DFT results

| Crystal | Symmetry | System | Theory | Result | measured |
|---|---|---|---|---|---|
| ZrCu6O8 | Fm-3m | - | r2SCAN meta-GGA | modulus of elasticity in shear 43 GPa; Young's modulus E 117 GPa | - |
| BiSbTe3 | R3m | - | optB86b-vdW | net magnetic moment μ 0.00 μB per atom | - |
| Al4PdNi15(115) | P4/mmm | - | r2SCAN meta-GGA | E_ads(H) from r2SCAN -0.84 eV; DFT-r2SCAN OH adsorption energy -0.79 eV; r2SCAN adsorption energy of H relative to that of OH -0.06 eV | - |
| LaSb2 | Cmce | - | the RPA on formation and cohesion (on r2SCAN's orbitals) | formation energy in the random phase approximation -0.97 eV/atom | formation enthalpy -276 kJ/mol, or -0.954 eV/atom (300 K, direct-reaction isoperibol calorimetry) |
| TaMg2N3 | Cmc21 | - | r2SCAN+rVV10 | V/N 13.1 Å3/atom | - |
| MnGeO3 ilmenite | - | - | HSE06 (on a learned potential's structures, which DFT didn't relax again where its forces were small, with any size correction from that potential's own relaxations, and in HSE06's lattice) | copper interstitial migration energy along the most favorable pathway (HSE06) 0.905 eV | - |
| V2Mg2O7 | P-1 | - | r2SCAN meta-GGA | mass density 3.47 g/cm^3; formation energy with respect to competing phases 44 meV atom⁻¹; crystal binding energy relative to isolated atoms 5.71 eV/atom | density 3.1 g/cm³ (triclinic, observed density) |
| GdScO3 | Ibca | - | r2SCAN meta-GGA | modulus of elasticity in shear 68 GPa; Young's modulus E 178 GPa | - |
| Zn2Pt3Sm | P6/mmm | Vac_Pt (q = 0) | r2SCAN with the RPA's correction | V_Pt formation energy (RPA-corrected) 2.17 eV | - |
| Nb4Re | R-3m | (10-17) surface | r2SCAN meta-GGA | WF 3.73 eV | - |
| In8SbAs7 | F-43m | H_i | r2SCAN+rVV10, against HSE06's band edges | H⁺ interstitial formation energy at the valence band edge 1.36 eV | - |
| NiZrGe2 | P4/nmm | - | r2SCAN meta-GGA | mass density 7.58 g/cm^3; formation energy with respect to competing phases 49 meV atom⁻¹; crystal binding energy relative to isolated atoms 5.12 eV/atom; N(EF) 0.54 per eV per atom | - |